First-principles data

With r2SCAN+U, we obtain for 4H-barium manganite in P63/mmc a gap slope with pressure of 24.8 meV/GPa, a theoretical gap slope with log volume of -3.27 eV, a theoretical least direct gap slope with log volume of -3.27 eV, a log moment slope with log volume of 0.45 and a hydrostatic bulk modulus of 132 GPa.
With r2SCAN+rVV10, we obtain for Cs2Cd3Te4 in Ibam a gap slope with pressure of 59.4 meV/GPa, a theoretical gap slope with log volume of -1.20 eV, a theoretical least direct gap slope with log volume of -1.20 eV and a hydrostatic bulk modulus of 20.2 GPa.
With DFT-r2SCAN, we obtain for BaCu(TeO3)2 in C2/c a gap slope with pressure of -5.5 meV/GPa, a theoretical gap slope with log volume of 0.20 eV, a theoretical least direct gap slope with log volume of 0.25 eV, a log moment slope with log volume of -0.09 and a hydrostatic bulk modulus of 35.8 GPa.
Calculations on CuWO4 in P-1 with DFT-r2SCAN yield a gap slope with pressure of 4.0 meV/GPa, a theoretical gap slope with log volume of -0.22 eV, a theoretical least direct gap slope with log volume of 0.50 eV, a log moment slope with log volume of 0.03 and a hydrostatic bulk modulus of 56.2 GPa. Measurements on CuWO4 (triclinic cuproscheelite, P-1) find a bulk modulus of 139 GPa (high-pressure powder x-ray diffraction).